When palmierite-type Ba3V2O8 is calculated with DFT-HSE06, the lattice parameter a is 5.806 Å and the c-axis lattice parameter is 21.255 Å. Experiment gives it a = 5.762, c = 21.287 Å (diffraction).
When CsYTe3O8 (#148) (r2SCAN-optimized structure) is calculated with DD-r2SCANH with spin-orbit coupling, the calculated VBM–CBM gap is 5.63 eV.
We ran MS2 on the Rh-Sn compound RhSn2 (#140) and found that its lattice parameter a is 6.478 Å and its c-axis lattice parameter is 5.662 Å. In the lab, RhSn2 (I4/mcm) shows a = 6.398, c = 5.643 Å (CuAl2 type (C16), high-temperature modification, X-ray diffraction).
When zircon-type YAsO4 (r2SCAN-optimized structure) is calculated with DFT-HSE06, the calculated VBM–CBM gap is 6.12 eV.